DFT results

Within revPBE, cubic SrSnO3 (remark: doubtful) is found to have a hole mass (harmonic mean over directions) of 1.087 m_e.
ordered ZnS0.75Se0.25 [Pm] was studied in PBEsol, where its hole mass (harmonic mean over directions) equals 0.383 m_e.
Within PBEsol, RbN3 [P4/mmm] (remark: without LO-TO splitting) is found to have a highest zone-center phonon of 2196 cm-1. Experiment gives RbN3 (I4/mcm) a highest zone-centre phonon of 2008 cm⁻¹ (infrared).
Hf2ZrNbO8 [Pmm2] was studied in RPBE (remark: doubtful), where its density of states within about 0.4 eV of the Fermi level equals 0.257 states/eV per atom.
IrCo2NiSi8 [R3m] was studied in PET-OMat-S (machine-learned potential), where its formation energy equals -0.4 eV/atom.
Ga5AlAs6 [P3m1] was studied in PW91 (remark: doubtful: it includes the strain energy of another functional's geometry), where its formation energy equals -0.4 eV/atom.
Within PET-MAD-S 1.6 (machine-learned potential), CdF2 [P42/mnm] (ε_biax = -2.4% in the (001) plane) is found to have an energy relative to the unstrained cell of 4.932 meV/atom and a mean in-plane stress, positive in tension of -2.226 GPa.
Within PBE, γ-Li3AsO4 (ε_biax = +0.75% in the (001) plane) is found to have a lattice constant a of 10.97 Å, a lattice constant b of 6.390 Å, a lattice constant c of 5.117 Å, a density of 2.957 g/cm³, a mean distance to the nearest neighbour of 1.817 Å and a shortest distance from As to its first shell of neighbours of 1.721 Å. Experiment gives Li3AsO4 (Pnma) a = 10.76 Å (X-ray powder diffraction, on the paper's own axes). Experiment gives unstrained Li3AsO4 (orthorhombic, Pnma) a density of 3.07 g/cm³.